Calculated properties

Q: What does GGA-PBEsol give for CHfN2Ti2 (P3m1, No. 156)?
A: The computed bandgap energy is 0.00 eV.

Q: What does PET-OMAD-S (machine-learned potential) give for B2 InY?
A: The V/N is 25.4 Å³/atom.
In the lab, it shows a volume of 27.65 Å³/atom (diffraction).

Q: What does PET-MAD-S 1.6 (machine-learned potential) give for AuPd2AgSn2 (P-3m1)?
A: The V/N is 18.2 Å³/atom.

Q: What does DFT-LDA give for wurtzite cadmium telluride?
A: The computed bandgap energy is 0.70 eV.
Measurements on CdTe (wurtzite, P63mc) find a band gap of 1.53 eV (nanostructure, micro-photoluminescence).